First-principles data

Crystal & Symmetry & Case & Functional & Remark & Result & experiment \\
\hline
scheelite lutetium orthovanadate & - & uniaxial strain ε = +1.6% along [100] & PBEsol & - & volume 11.3 Å³/atom & unstrained LuVO4 (I41/amd): volume 12.80 Å³/atom (298 K, diffraction) \\
Sb$_{4}$Te$_{3}$ & R$\bar{3}$m & uniaxial strain ε = -1.2% along [0001] & r2SCAN+D3(BJ) & - & volume 31.8 Å³/atom & unstrained Sb4Te3 (R-3m): volume 31.50 Å³/atom (293 K, diffraction) \\
MgMnZn & P4/nmm & - & PET-OMat-S (machine-learned potential) & doubtful: it relaxed to a cell whose proportions differ from the given one's by over 8% & volume 16.0 Å³/atom & - \\
FePdSe$_{4}$ & P$\bar{1}$ & - & r2SCAN+rVV10 & doubtful: it includes the strain energy of another functional's geometry & formation energy -0.26 eV/atom & - \\
Zr$_{2}$TiPt$_{4}$Si$_{4}$ & Immm & uniaxial strain ε = +1.2% along [010] & PBEsol & - & calculated band gap 0.00 eV & - \\
ScCu$_{2}$GeP & I4mm & at the lattice parameters of YCu$_{2}$GeP & MS-B86bl & - & density of states within about 0.2 eV of the Fermi level 0.492 states/eV per atom & - \\
Mg2Hg2ZnTe5 & R3m & R3m order with 12% unlike pairs & OFR2 & doubtful: it includes the strain energy of another functional's geometry & formation energy -0.51 eV/atom & - \\
TiCo5 & F-43m & +2.25% biaxial strain in the (001) plane & mBEEF & doubtful & density of states within about 0.2 eV of the Fermi level 0.850 states/eV per atom; spin polarisation near the Fermi level -56.65 %; largest spin moment on one atom 1.891 μB & - \\
cadmium metastannate & R$\bar{3}$ & ordered R$\bar{3}$ structure with 62% unlike-atom pairs & r2SCAN & - & density 7.144 g/cm³; mean distance to the nearest neighbour 2.069 Å; lattice constant a 5.547 Å; lattice constant c 29.22 Å & CdSnO3 (perovskite type, Pnma): density 7.615 g/cm³ (X-ray cell volume) \\
Cr$_{2}$AlInSe$_{6}$ & Cm & FM ordering & r2SCAN & - & calculated band gap 0.56 eV & - \\
LiAgGa$_{2}$Se$_{4}$ & I$\bar{4}$ & - & TASK & - & electron effective mass 0.25 m_e & - \\
orthorhombic antiperovskite Sr$_{3}$SiO & - & -2.4% biaxial strain parallel to (001) & r2SCAN & - & longest distance from Si to its first shell of neighbours 3.534 Å; strain normal to the (001) plane 1.538 % & - \\
lanthanum hexaboride & Pm$\bar{3}$m & - & WC & - & density of states within about 0.2 eV of the Fermi level 0.134 states/eV per atom & - \\
BaYBS$_{4}$ & C2/m & at the lattice parameters of BaBiBS$_{4}$ & r2SCAN & - & electron effective mass 0.73 m_e & - \\
TaNb$_{2}$Co$_{8}$Al & R3m & - & MACE-MPA-0 (machine-learned potential) & - & volume 12.5 Å³/atom & - \\
CaIn$_{2}$Te$_{4}$ & I422 & -4.5% (001) biaxial strain, out-of-plane dimension fixed & revTPSS & - & electron effective mass 0.26 m_e & - \\
Pd3P2O8 & P-1 & - & PBEsol & - & hole mass (harmonic mean over directions) 2.918 m_e; shear modulus (Hill average) 28.33 GPa; Young's modulus (Hill average) 72.06 GPa; Poisson's ratio (Hill average) 0.272; longitudinal speed of sound in a polycrystal 4.386 km/s & - \\
MgLa3Ru & Pm-3m & - & LDA & - & density of states within about 0.2 eV of the Fermi level 0.966 states/eV per atom & - \\
CaSn2S3 & P-3m1 & - & BEEF-vdW & - & median energy of the optical transitions 3.482 eV & - \\
SnV$_{2}$Te$_{4}$ & C2/m & - & r2SCAN & - & density of states within about 0.2 eV of the Fermi level 0.479 states/eV per atom & - \\
Rb4HfSe4 & I-42m & - & HSE06 & - & formation energy -1.37 eV/atom & - \\
K$_{4}$ThO$_{4}$ & C2/m & - & PBEsol & - & formation energy -2.09 eV/atom & - \\
CrAl$_{3}$ & I4/mmm & uniaxial strain ε = -1% along [001] & PBEsol & not the ground state & energy relative to the unstrained cell 0.898 meV/atom; uniaxial stress, positive in tension -1.817 GPa & - \\
tin monoxide & P6$_{3}$mc & at the lattice parameters of PbO & DD-r2SCANH & - & calculated smallest direct gap 2.943 eV & unstrained SnO (P4/nmm): smallest direct gap 2.27 eV \\